First-principles data

## Ta2NbTe6 [#12]
r2SCAN+rVV10 results
electronic DOS in a window of about ±0.4 eV centered on the Fermi energy: 0.354 states/eV per atom

## K3Na3Sb2O8 [P2]
MACE-MPA-0+D3(BJ) (machine-learned potential) results
ΔEf: -1.81 eV atom⁻¹

## Pt10GaAlP2 [#47], neutral P monovacancy, vs. pure elements, 28 atoms/cell
PBEsol results
E_f: 3.40 eV

## 6H-barium titanate, neutral O monovacancy (site 2 of 2), vs. pure elements, 30 atoms/cell
MACE-MPA-0 (machine-learned potential) results
E_f: 4.63 eV

## CdI2-type iron(II) iodide, atomically thin sheet, thickness of 4 layers
rev-vdW-DF2 results
remark: not the ground state
vacuum work function: 5.15 eV

## SiGe [#164], Ga-for-Si substitution (next to 4 Si), 25% Ga doping, -1.2% biaxial strain in the (0001) plane
PBEsol results
unit cell dimension a: 3.869 Å

## Si8Ge3C3Sn2 [#156]
PBE results
cell volume per atom: 18.8 Å³ per atom

## BiSb3Se2Te4, atomically thin sheet
HSE06@PBE results
IP: 5.16 eV

## ZrNb3B8 [#191], neutral Zr-on-Nb antisite, calculated in a cell of 24 atoms
r²SCAN results
mean radial displacement of the defect's first coordination shell (positive outward): 0.016 Å
largest displacement magnitude among host-lattice atoms: 0.018 Å

## SnPbS2 [#123], (110) surface plane, d_slab = 5.9 Å
vdW-DF-cx results
IP: 4.36 eV

## Ga3AsBi2 [#8], neutral Bi-on-Ga antisite (next to 2 As and 2 Bi), vs. pure elements, 30 atoms/cell
PET-OMAD-S (machine-learned potential) results
E_f: 0.88 eV

## NaLiGa2Te4 [#82], (100) surface plane, d_slab = 13.5 Å
HSE06@PBE results
computed minimum direct band gap: 2.270 eV

## Fe2PtNi9 [#164], (0001) surface plane, d_slab = 6.2 Å
PBE results
magnetization M: 1.05 μ_B/atom

## SrLaCuO4 [#107], (100) surface plane, d_slab = 5.7 Å
LDA results
remark: doubtful
electronic DOS in a window of about ±0.2 eV centered on the Fermi energy: 0.361 states/eV per atom

## tantalum diselenide (TaSe2) [#194], atomically thin sheet, 1-layer slab
PBE+D3(BJ) results
vacuum work function: 5.35 eV
observed: TaSe2 (P63/mmc): work function = 5.5 eV (film, 4 layers, in-situ ultraviolet photoemission)

## GeSi4 [#12], Bi-for-Ge substitution, site fraction 1/6
revTPSS results
remark: doubtful: it includes the strain energy of another functional's geometry
ΔE_sub: 1.73 eV

## KF [Fm-3m], (001) surface, 13.6 Å film
PBE+D4 results
E_surf: 0.25 J/m^2

## ScInN2 [#25]
PET-OMat-S+D3(BJ) (machine-learned potential) results
ΔEf: -0.97 eV atom⁻¹

## TiPdSi2 [#11], (010) surface plane, d_slab = 7.0 Å
LDA results
vacuum work function: 4.55 eV

## YScIn2Al2N6 [#156], neutral N monovacancy (site 2 of 6), vs. pure elements, 36 atoms/cell
PBEsol results
E_f: 2.66 eV

## Zn3Cd2S4Se [#8]
PBEsol results
hole effective mass (harmonic mean over directions): 0.305 m₀
ΔH_mix relative to Cd5S4Se (Imm2) and Zn5S4Se (Imm2): 9.618 meV atom⁻¹

## Ta2CN [#44], (100) surface plane, d_slab = 4.5 Å
PW91 results
remark: doubtful: it includes the strain energy of another functional's geometry
E_surf: 3.09 J/m^2

## Ru3Pt [#25]
rSCAN results
electronic DOS in a window of about ±0.4 eV centered on the Fermi energy: 1.058 states/eV per atom

## SrCd2Sb2, film, in (11-20) orientation,, approximately 9 Å thick, with P on the outermost Sb sites
PBEsol results
electron affinity (EA): 3.17 eV

## RbBiO2 [#15], (001) surface plane, d_slab = 10.1 Å
PBEsol results
electron affinity (EA): 2.31 eV

## InGaS2, atomically thin sheet
PBEsol results
mean NN distance: 2.366 Å
thickness between the outermost atoms: 4.948 Å
unit cell dimension a: 3.683 Å
cell length b: 6.416 Å
mean nearest-neighbour (NN) distance of gallium for a coordination number of 4: 2.400 Å
mean nearest-neighbour (NN) distance of indium for a coordination number of 4: 2.545 Å

## AuCu2Sn [#40], (100) surface plane, d_slab = 8.9 Å
SevenNet-l3i5 (machine-learned potential) results
E_surf: 0.74 J/m^2

## wurtzite magnesium telluride, (11-20) surface plane, d_slab = 9.2 Å
HSE06 results
computed E_gap: 3.50 eV
observed: bulk MgTe (β, wurtzite, P63mc): band gap = 3.49 eV (direct)

## Sn4S6TeSe [#160]
PBE results
hole effective mass (harmonic mean over directions): 0.947 m₀
ΔH_mix relative to Sn2S3Se (R-3m) and Sn2S3Te (R-3m): 3.192 meV atom⁻¹

## SbPO4 [P21/m], sheet, 1 layer
r2SCAN+D3(BJ) results
hole effective mass (harmonic mean over directions): 1.346 m₀

## CsRbPtCl6 [F-43m]
r²SCAN results
calculated density: 3.950 g/cm3
mean NN distance: 2.619 Å
mean nearest-neighbour (NN) distance of cesium for a coordination number of 12: 3.603 Å
mean nearest-neighbour (NN) distance of rubidium for a coordination number of 12: 3.603 Å

## rock-salt gadolinium antimonide, (001) surface plane, d_slab = 15.3 Å
PBE results
maximum local spin moment: 7.098 μ_B